Computed values

compound, space group, case, theory, remark, highest zone-center phonon [cm⁻¹], measured
GeSiC₂, P3m1, "(112̄0)-plane biaxial strain: +3.6%, cell clamped out of plane", MACE-MPA-0 (machine-learned potential), without LO-TO splitting, 680, -
Hg2Zn2S3Se, P3m1, -, PET-OMAD-S (machine-learned potential), without LO-TO splitting, 310, -
hexagonal diamond Si, P6₃/mmc, +2.4% [0001] uniaxial strain, modified Tersoff (force field), without LO-TO splitting, 608, "unstrained Si (4-layer polytype, P63/mmc): highest zone-centre phonon 516 cm⁻¹ (powder, Raman at room temperature)"
Fe₇Co, C2/m, -, MACE-MPA-0 (machine-learned potential), without LO-TO splitting, 273, -
Al₄TeSe₂S, P3m1, shear strain of +1.5% between the [11̄00] and [0001] directions, PBE+D3(BJ), without LO-TO splitting, 462, -
CdZnS₂, P4̄m2, in the unit cell of CdZnSe₂, Stillinger-Weber (force field), without LO-TO splitting, 396, -
MnCo₃, Pm3̄m, in the unit cell of MnZn₃, BLYP, without LO-TO splitting, 198, -
HfSTe, -, "sheet, +0.5% biaxial strain in its plane", DFT (PBE), without LO-TO splitting, 279, -
Al₂NP, R3m, "(0001) biaxial strain, ε = -1%", PBE+D3(BJ), without LO-TO splitting, 649, -
Ru, -, -, DFT (PBE), without LO-TO splitting, 256, -
rock-salt AgBr, Fm-3m, +0.5% biaxial strain in the (111) plane, GFN1-xTB (tight binding), without LO-TO splitting, 65, "unstrained AgBr (Fm-3m): highest zone-centre phonon 85 cm⁻¹ (25 K, far-infrared reflection)"
Ga2S2Te, I41md, +2.4% biaxial strain in the (001) plane, DFT (PBEsol), without LO-TO splitting, 370, -
Sr₂PdO₃, Immm, "(001) biaxial strain, ε = +1.2%", r2SCAN meta-GGA, without LO-TO splitting, 577, -
BaPdS₂, Imma, -, SevenNet-0 (machine-learned potential), without LO-TO splitting, 279, -
Ti₃Ag₅, P4/mmm, -, PET-OMat-S (machine-learned potential), without LO-TO splitting, 213, -
NbWMo2Se8, Pmm2, -, GFN1-xTB (tight binding), without LO-TO splitting, 297, -
B13Si2, R-3m, -, PET-OMAD-S (machine-learned potential), without LO-TO splitting, 1009, -
rock-salt ScN, Fm3̄m, -, CHGNet 0.3.0 (machine-learned potential), without LO-TO splitting, 211, "ScN (Fm-3m): highest zone-centre phonon 340.7 cm⁻¹ (film, spectroscopic ellipsometry)"
Mg₂CdHg₃O₆, P3m1, -, PET-OMat-S (machine-learned potential), without LO-TO splitting, 448, -
Rb₂Te, P6₃/mmc, pressurized to 1.5 GPa, DFT-LDA, without LO-TO splitting, 127, -
GaSb, -, +3% [111] uniaxial strain, TPSS, without LO-TO splitting, 209, "unstrained GaSb (zinc blende, F-43m): highest zone-centre phonon 225.6 cm⁻¹ (Raman scattering)"
β-LiAlH₄, -, -, PBE+D3(BJ), without LO-TO splitting, 1748, "LiAlH4 (alpha, monoclinic, P21/c): highest zone-centre phonon 1829 cm⁻¹ (powder, 300 K, Raman spectroscopy)"
CuTe, -, "sheet, +1.5% biaxial strain in its plane", PET-OMat-S (machine-learned potential), without LO-TO splitting, 186, -
tetragonal SrTiO3, I4/mcm, -, MACE-MPA-0+D3(BJ) (machine-learned potential), without LO-TO splitting, 825, "SrTiO3 (cubic perovskite, Pm-3m): highest zone-centre phonon 546 cm⁻¹ (earlier experimental reports)"